Computed values

Compound & Symmetry & Case & Theory & Remark & Result & experiment \\
\hline
NiGaF₆ & No. 148 & collinear AFM, moments changing sign from one (10-11) plane to the next & DFT (PBEsol) & - & largest single-site spin moment (m_max) 0.808 Bohr magnetons; energy with respect to the ferromagnetically initialized state -34.56 meV per Ni atom & - \\
wolframite-type NiMoO4 & P2/c & -1% biaxial strain in the (001) plane & r2SCAN meta-GGA & - & largest single-site spin moment (m_max) 1.629 Bohr magnetons; E_strained − E_unstrained 2.131 meV/atom; mean in-plane stress σ∥ (positive = tensile) -2.959 GPa & unstrained NiMoO4 (C2/m): ordered moment = 1.45 μB (for Ni, 1.5 K, neutron powder diffraction) \\
SrBiFeNbO₆ & No. 146 & -2.25% isotropic strain within the (0001) plane & PBE0-1/3 & - & largest single-site spin moment (m_max) 3.688 Bohr magnetons & - \\
Cu₄O₃ & No. 141 & -1.6% isotropic strain within the (110) plane & r2SCAN meta-GGA & - & largest single-site spin moment (m_max) 0.623 Bohr magnetons; E_strained − E_unstrained 2.138 meV/atom; mean in-plane stress σ∥ (positive = tensile) -1.773 GPa & Cu4O3 (I41/amd): ordered moment = 0.46 μB (for Cu, on Cu²⁺, the only magnetic site, by neutron diffraction, on a natural single crystal) \\
LaCmBr₃Cl₃ & No. 174 & uniaxial [11-20] strain of -1.5% & MVS & - & largest single-site spin moment (m_max) 6.573 Bohr magnetons & - \\
MoTlOCl4 & C2 & +2% uniaxial strain along [001] & r2SCAN meta-GGA & - & largest single-site spin moment (m_max) 0.852 Bohr magnetons & - \\
Au₅Ni₄ & No. 12 & - & DFT (PBEsol) & - & largest single-site spin moment (m_max) 0.291 Bohr magnetons & - \\
CdCoF₅ & No. 71 & collinear AFM, moments changing sign from one (110) plane to the next & DFT (PBEsol) & - & largest single-site spin moment (m_max) 3.028 Bohr magnetons; E − E(FM start) -91.65 meV per Co atom & - \\
MnGeF₄ & No. 166 & - & r2SCANh & - & largest single-site spin moment (m_max) 4.528 Bohr magnetons & - \\
In2Ga2ZnCuO8 & Pm & -1% uniaxial strain along [010] & HSE06 hybrid DFT & - & largest single-site spin moment (m_max) 0.776 Bohr magnetons & - \\
BaIrPtO₆ & No. 149 & +0.5% isotropic strain within the (0001) plane & HSE06 hybrid DFT & - & largest single-site spin moment (m_max) 1.466 Bohr magnetons; E_strained − E_unstrained 0.480 meV/atom; mean in-plane stress σ∥ (positive = tensile) 1.163 GPa & - \\
PbVS₃ & No. 36 & collinear AFM, moments changing sign from one (001) plane to the next & LC-ωPBE & - & largest single-site spin moment (m_max) 1.049 Bohr magnetons & - \\
NdSCl & No. 129 & - & LDA (VWN) & - & largest single-site spin moment (m_max) 3.083 Bohr magnetons & - \\
GdSH & P4/nmm & - & B3PW91 & - & largest single-site spin moment (m_max) 6.853 Bohr magnetons & - \\
Mg₂V₃O₈ & No. 12 & -3% isotropic strain within the (001) plane & HSE06 hybrid DFT & - & largest single-site spin moment (m_max) 0.978 Bohr magnetons; E_strained − E_unstrained 14.54 meV/atom; mean in-plane stress σ∥ (positive = tensile) -7.338 GPa & - \\
U₃O₈ & No. 189 & - & rVV10+U & - & largest single-site spin moment (m_max) 0.849 Bohr magnetons & - \\
Co₄VGe & No. 26 & - & DFT (PBEsol) & doubtful: the cells may differ in a second way, such as a distortion that only some of them made, so their differences needn't come from the stated change & largest single-site spin moment (m_max) 0.540 Bohr magnetons & - \\
R-phase BiFeO₃ & - & - & r2SCAN+rVV10 & - & largest single-site spin moment (m_max) 3.950 Bohr magnetons & ordered moment = 3.75 μB (R3c, for Fe) \\
MnZnGa₄O₈ & No. 216 & -1% isotropic strain within the (111) plane & DFT (PBEsol) & - & largest single-site spin moment (m_max) 4.348 Bohr magnetons; E_strained − E_unstrained 2.457 meV/atom; mean in-plane stress σ∥ (positive = tensile) -3.481 GPa & - \\
CuMnO₂ & No. 2 & +2% isotropic strain within the (001) plane & DFT (PBEsol) & - & largest single-site spin moment (m_max) 3.510 Bohr magnetons; E_strained − E_unstrained 4.466 meV/atom; mean in-plane stress σ∥ (positive = tensile) 3.386 GPa & unstrained CuMnO2 (triclinic low-temperature crednerite (C-1 setting), P-1): ordered moment = 3.03 μB (for Mn, 4 K, neutron powder diffraction) \\
VCdBr₄ & No. 12 & magnetic ordering: UUD & GAM & - & largest single-site spin moment (m_max) 2.737 Bohr magnetons; energy relative to the ferromagnetically initialized solution 8.516 meV per V atom & - \\
MnNiGe & No. 194 & up-up-down-down spin configuration & MVS & - & largest single-site spin moment (m_max) 3.481 Bohr magnetons & - \\
Cs2UI6 & Fm-3m & - & MS-B86bl & - & largest single-site spin moment (m_max) 2.218 Bohr magnetons & - \\
BaCaMnO4 & I4mm & on the lattice of BaSrMnO4 & HSE06 hybrid DFT & - & largest single-site spin moment (m_max) 2.721 Bohr magnetons & - \\
Ca₂RuIrO₆ & No. 12 & - & HSE06 hybrid DFT & doubtful & largest single-site spin moment (m_max) 1.583 Bohr magnetons & - \\
Np₂Rh₂Sn & No. 127 & - & optPBE-vdW & - & largest single-site spin moment (m_max) 3.475 Bohr magnetons & - \\
ScAgCu2F8 & I-4 & +3.6% biaxial strain in the (001) plane, other dimensions held & r2SCAN meta-GGA & - & largest single-site spin moment (m_max) 0.778 Bohr magnetons; E_strained − E_unstrained 24.28 meV/atom; mean in-plane stress σ∥ (positive = tensile) 8.150 GPa & - \\
Cs₂LiVI₆ & No. 164 & uniaxial [0001] strain of +3% & HSE06 hybrid DFT & - & largest single-site spin moment (m_max) 1.993 Bohr magnetons & - \\
Ba2MnZnO2SeS & P3m1 & spins alternating (0001) planes & DFT (PBEsol) & - & largest single-site spin moment (m_max) 4.199 Bohr magnetons; E − EFM (FM-initialized reference) -0.11 meV per Mn atom & - \\
CrN & No. 139 & -2% isotropic strain within the (110) plane & HSE06 hybrid DFT & - & largest single-site spin moment (m_max) 2.695 Bohr magnetons & unstrained CrN (phase not stated): ordered moment = 2.4 μB (for Cr, 77 K) \\
PdFeOTe & No. 59 & AFM ↑↓↑↓ & HSE06 hybrid DFT & - & largest single-site spin moment (m_max) 3.750 Bohr magnetons & - \\
FeGaO3 & P63/mmc & - & WC & - & largest single-site spin moment (m_max) 3.961 Bohr magnetons & FeGaO3 (Pc2_1n, Pna21): ordered moment = 4.5 μB (for Fe, Fe2 site) \\